* Be2TiN2 [P63/mmc]: DFT (PBE) net magnetization 0.00 μ_B/atom
* Ni3In7 [Im-3m]: DFT (r2SCAN) mass per unit volume 8.39 g/cm³, energy relative to competing phases -16 meV per atom, cohesive energy per atom 3.26 eV/atom, electronic DOS g(E_F) 0.21 per eV per atom
* SbTeI [C2/m]: hybrid DFT (HSE06) calculated smallest valence-to-conduction band separation at the same k-point 1.62 eV
* NaTl2CuCl5 [C2/c]: DFT (r2SCAN) atomic volume 26.8 Å³ per atom
* sodium manganese dioxide (NaMnO2) [Pmmn]: r²SCAN+rVV10 net magnetization 0.00 μ_B/atom
* K2PtH4 [I4/mmm]: DFT (r2SCAN) mass per unit volume 3.62 g/cm³, energy relative to competing phases -37 meV per atom, cohesive energy per atom 2.88 eV/atom
* BeGeN2 [Pmc21]: an optimally tuned hybrid with spin-orbit coupling calculated band gap 5.40 eV; vs experiment: band gap = 4.9 eV (powder, diffuse reflectance)
* Rb3AgI4 [P-421c]: r²SCAN+rVV10 atomic volume 39.9 Å³ per atom
* Ti2AlN [P63/mmc]: DFT (r2SCAN) modulus of elasticity in shear 130.2 GPa, modulus of elasticity in tension 310 GPa; vs experiment: shear modulus = 112 GPa (ultrasonic pulse echo), Young's modulus = 235 GPa (ceramic, approximate; hot pressed at 1300 C, about 96% Ti2AlN with minor Ti3Al, TiN, Ti3AlN, ultrasonic)
* scheelite-type lutetium arsenate: G0W0 with spin-orbit coupling calculated band gap 6.73 eV
* RbK2O(NO2) [I4cm]: hybrid DFT (HSE06) calculated band gap 1.17 eV
* GdUIr4 [F-43m]: DFT (r2SCAN) formation energy per atom -0.73 eV/atom